{"formula": "CaMnCr4Se8", "sg": "F-43m", "case": "-0.5% uniaxial strain along [111]", "xc": "hybrid DFT (HSE06)", "lattice constant a [Å]": 10.89, "density [g/cm³]": 4.813, "mean distance to the nearest neighbour [Å]": 2.562, "shortest distance from Ca to its first shell of neighbours [Å]": 2.703, "longest distance from Ca to its first shell of neighbours [Å]": 2.705, "mean transverse strain [%]": 0.162}
{"formula": "GaMoO4F", "sg": "P4/nmm", "case": "8 GPa", "xc": "hybrid DFT (HSE06)", "lattice constant a [Å]": 6.664, "lattice constant c [Å]": 3.875, "density [g/cm³]": 4.799, "mean distance to the nearest neighbour [Å]": 1.787, "shortest distance from Mo to its first shell of neighbours [Å]": 1.739, "longest distance from Mo to its first shell of neighbours [Å]": 1.739}
{"formula": "ZnGePAs", "sg": "R3m", "case": "4 GPa", "xc": "DFT (r2SCAN)", "lattice constant a [Å]": 3.866, "lattice constant c [Å]": 18.85, "density [g/cm³]": 4.979, "mean distance to the nearest neighbour [Å]": 2.311, "shortest distance from As to its first shell of neighbours [Å]": 2.467, "longest distance from As to its first shell of neighbours [Å]": 2.500}
{"formula": "galena (PbS)", "xc": "DFT (PBEsol)", "lattice constant a [Å]": 5.903, "density [g/cm³]": 7.727, "mean distance to the nearest neighbour [Å]": 2.951, "shortest distance from S to its first shell of neighbours [Å]": 2.951, "longest distance from S to its first shell of neighbours [Å]": 2.951, "expt.": "a = 5.934 Å (powder diffraction file), density = 7.5 g/cm³ (cubic)"}
{"formula": "Mg2Sn2PAs3", "sg": "C2", "xc": "DFT (r2SCAN)", "lattice constant a [Å]": 13.24, "lattice constant b [Å]": 6.061, "lattice constant c [Å]": 6.024, "density [g/cm³]": 4.171, "mean distance to the nearest neighbour [Å]": 2.568, "β of the conventional cell [°]": 116.8}
{"formula": "BaNi2P2", "sg": "I4/mmm", "case": "(001) plane strained biaxially by +1.2%", "xc": "DFT (PBEsol)", "lattice constant a [Å]": 3.905, "lattice constant c [Å]": 11.69, "density [g/cm³]": 5.901, "mean distance to the nearest neighbour [Å]": 2.447, "shortest distance from Ni to its first shell of neighbours [Å]": 2.228, "longest distance from Ni to its first shell of neighbours [Å]": 2.228, "expt.": "unstrained BaNi2P2 (I4/mmm): a = 3.947, c = 11.82 Å"}
{"formula": "CuS", "sg": "P63mc", "xc": "DFT (r2SCAN)", "lattice constant a [Å]": 3.635, "lattice constant c [Å]": 24.11, "density [g/cm³]": 4.603, "mean distance to the nearest neighbour [Å]": 2.234, "expt.": "CuS (covellite, P63/mmc): density = 4.682 g/cm³ (X-ray)"}
{"formula": "Cs2Al2P2S", "sg": "C2/m", "case": "+2% biaxial strain in the (001) plane", "xc": "hybrid DFT (HSE06)", "lattice constant a [Å]": 13.39, "lattice constant b [Å]": 4.058, "lattice constant c [Å]": 8.731, "density [g/cm³]": 3.406, "mean distance to the nearest neighbour [Å]": 2.648, "shortest distance from Cs to its first shell of neighbours [Å]": 3.381}
{"formula": "Al5Si", "sg": "Cmmm", "xc": "DFT (r2SCAN)", "lattice constant a [Å]": 3.999, "lattice constant b [Å]": 11.62, "lattice constant c [Å]": 3.989, "density [g/cm³]": 2.920, "mean distance to the nearest neighbour [Å]": 2.771}
{"formula": "half-Heusler ScAuSn", "sg": "F-43m", "xc": "hybrid DFT (HSE06)", "lattice constant a [Å]": 6.461, "density [g/cm³]": 8.882, "mean distance to the nearest neighbour [Å]": 2.798, "shortest distance from Sn to its first shell of neighbours [Å]": 2.798, "longest distance from Sn to its first shell of neighbours [Å]": 2.798, "expt.": "a = 6.419 Å (X-ray diffraction)"}
{"formula": "BaPtZn", "sg": "P-6m2", "xc": "DFT (r2SCAN)", "lattice constant a [Å]": 4.420, "lattice constant c [Å]": 4.627, "density [g/cm³]": 8.438, "mean distance to the nearest neighbour [Å]": 2.849}
{"formula": "MgY2", "sg": "P4/mmm", "xc": "DFT (r2SCAN)", "lattice constant a [Å]": 3.726, "lattice constant c [Å]": 12.86, "density [g/cm³]": 3.759, "mean distance to the nearest neighbour [Å]": 3.344, "mean distance from Y to its 12 nearest neighbours [Å]": 3.547}
{"formula": "In4GaP4As", "sg": "I-4m2", "case": "0.5 GPa", "xc": "hybrid DFT (HSE06)", "lattice constant a [Å]": 4.122, "lattice constant c [Å]": 29.33, "density [g/cm³]": 4.850, "mean distance to the nearest neighbour [Å]": 2.512, "shortest distance from In to its first shell of neighbours [Å]": 2.543, "longest distance from In to its first shell of neighbours [Å]": 2.602}
{"formula": "RaAsH", "sg": "R3m", "xc": "DFT (r2SCAN)", "lattice constant a [Å]": 5.188, "lattice constant c [Å]": 11.14, "density [g/cm³]": 5.794, "mean distance to the nearest neighbour [Å]": 2.030, "mean distance from As to its nearest neighbour [Å]": 1.541}
{"formula": "MgCdS2", "sg": "P-4m2", "case": "(001) plane strained biaxially by -3.6%", "xc": "DFT (r2SCAN)", "lattice constant a [Å]": 3.939, "lattice constant c [Å]": 6.029, "density [g/cm³]": 3.565, "mean distance to the nearest neighbour [Å]": 2.456, "shortest distance from Mg to its first shell of neighbours [Å]": 2.432, "longest distance from Mg to its first shell of neighbours [Å]": 2.432}
{"formula": "InO", "sg": "I4/mmm", "case": "(001) plane strained biaxially by +1%", "xc": "DFT (r2SCAN)", "lattice constant a [Å]": 3.962, "lattice constant c [Å]": 9.449, "density [g/cm³]": 5.858, "mean distance to the nearest neighbour [Å]": 2.208, "shortest distance from O to its first shell of neighbours [Å]": 2.208, "longest distance from O to its first shell of neighbours [Å]": 2.208}
{"formula": "BaPbMgO2Br2", "sg": "Cm", "xc": "DFT (r2SCAN)", "remark": "doubtful: two programs disagree under PBEsol", "lattice constant a [Å]": 12.21, "mean distance from the Mg site to its 2 nearest neighbours [Å]": 1.942}
{"formula": "W2SO5", "sg": "P4mm", "xc": "hybrid DFT (HSE06)", "lattice constant a [Å]": 5.164, "density [g/cm³]": 5.197, "mean distance to the nearest neighbour [Å]": 1.862, "longest distance from W to its first shell of neighbours [Å]": 2.103}
{"formula": "AgFeI4", "sg": "I-4", "xc": "DFT (r2SCAN)", "remark": "not the ground state", "lattice constant a [Å]": 6.397, "lattice constant c [Å]": 11.83, "density [g/cm³]": 4.605, "mean distance to the nearest neighbour [Å]": 2.606}
{"formula": "NbCrN", "sg": "P4/nmm", "case": "-2% uniaxial strain along [001]", "xc": "DFT (r2SCAN)", "lattice constant a [Å]": 3.019, "lattice constant c [Å]": 7.211, "density [g/cm³]": 8.028, "mean distance to the nearest neighbour [Å]": 2.053, "shortest distance from Cr to its first shell of neighbours [Å]": 2.002, "longest distance from Cr to its first shell of neighbours [Å]": 2.002, "expt.": "unstrained NbCrN (Z-phase, P4/nmm): a = 3.037, c = 7.391 Å"}
{"formula": "LiCuIn2Te4", "sg": "I-42m", "xc": "hybrid DFT (HSE06)", "lattice constant a [Å]": 6.326, "lattice constant c [Å]": 12.66, "density [g/cm³]": 5.314, "mean distance to the nearest neighbour [Å]": 2.677, "mean distance from Te to its 4 nearest neighbours [Å]": 2.742}
{"formula": "SrRu2S4O2", "sg": "C2", "case": "+2% biaxial strain in the (001) plane", "xc": "DFT (r2SCAN)", "lattice constant a [Å]": 5.957, "lattice constant b [Å]": 10.39, "lattice constant c [Å]": 5.598, "density [g/cm³]": 4.324, "mean distance to the nearest neighbour [Å]": 2.171, "shortest distance from Sr to its first shell of neighbours [Å]": 2.477}
{"formula": "Sr4Sb2O", "sg": "I4mm", "xc": "DFT (PBEsol)", "lattice constant a [Å]": 4.919, "lattice constant c [Å]": 17.20, "density [g/cm³]": 4.869, "mean distance to the nearest neighbour [Å]": 2.837, "shortest distance from O to its first shell of neighbours [Å]": 2.465, "longest distance from O to its first shell of neighbours [Å]": 2.656}
{"formula": "NaLi2Zr3Rh3Sn3", "sg": "Imm2", "case": "3 GPa", "xc": "hybrid DFT (HSE06)", "lattice constant a [Å]": 4.542, "lattice constant b [Å]": 13.63, "lattice constant c [Å]": 6.435, "density [g/cm³]": 8.134, "mean distance to the nearest neighbour [Å]": 2.753, "shortest distance from Na to its first shell of neighbours [Å]": 2.800}
{"formula": "In2S3", "sg": "Imm2", "xc": "DFT (r2SCAN)", "lattice constant a [Å]": 3.967, "lattice constant b [Å]": 12.06, "lattice constant c [Å]": 5.582, "density [g/cm³]": 4.051, "mean distance to the nearest neighbour [Å]": 2.442, "shortest distance from S to its first shell of neighbours [Å]": 2.395, "expt.": "In2S3 (I41/amd): density = 4.63 g/cm³"}
{"formula": "RbLiZnF6", "sg": "P312", "case": "+1.5% uniaxial strain along [0001]", "xc": "DFT (r2SCAN)", "lattice constant a [Å]": 5.106, "lattice constant c [Å]": 6.185, "density [g/cm³]": 3.232, "mean distance to the nearest neighbour [Å]": 1.997, "shortest distance from Zn to its first shell of neighbours [Å]": 1.886, "longest distance from Zn to its first shell of neighbours [Å]": 1.886}
{"formula": "pyrite PtN2", "xc": "DFT (r2SCAN)", "lattice constant a [Å]": 4.821, "density [g/cm³]": 13.23, "mean distance to the nearest neighbour [Å]": 1.639, "shortest distance from N to its first shell of neighbours [Å]": 1.417, "longest distance from N to its first shell of neighbours [Å]": 1.417, "expt.": "a = 4.804 Å (synchrotron X-ray diffraction)"}
{"formula": "ZnMoF6", "sg": "R-3", "xc": "DFT (r2SCAN)", "remark": "doubtful: two programs disagree under PBEsol", "lattice constant a [Å]": 5.083}
{"formula": "CdZn3Se4", "sg": "P-4m2", "case": "(110) plane strained biaxially by -0.75%", "xc": "hybrid DFT (HSE06)", "lattice constant a [Å]": 4.099, "lattice constant c [Å]": 11.61, "density [g/cm³]": 5.317, "mean distance to the nearest neighbour [Å]": 2.492, "shortest distance from Se to its first shell of neighbours [Å]": 2.471, "longest distance from Se to its first shell of neighbours [Å]": 2.629}
{"formula": "Cs3RbBr4", "sg": "Cmmm", "xc": "DFT (r2SCAN)", "lattice constant a [Å]": 10.23, "lattice constant b [Å]": 14.45, "lattice constant c [Å]": 5.103, "density [g/cm³]": 3.541, "mean distance to the nearest neighbour [Å]": 3.575}
{"formula": "Ga2AlSb3", "sg": "Pmm2", "xc": "DFT (r2SCAN)", "lattice constant a [Å]": 4.350, "lattice constant b [Å]": 13.05, "lattice constant c [Å]": 6.144, "density [g/cm³]": 5.065, "mean distance to the nearest neighbour [Å]": 2.659}
{"formula": "InAl3PSb3", "sg": "R3m", "xc": "DFT (r2SCAN)", "lattice constant a [Å]": 8.601, "lattice constant c [Å]": 10.59, "density [g/cm³]": 4.349, "mean distance to the nearest neighbour [Å]": 2.548}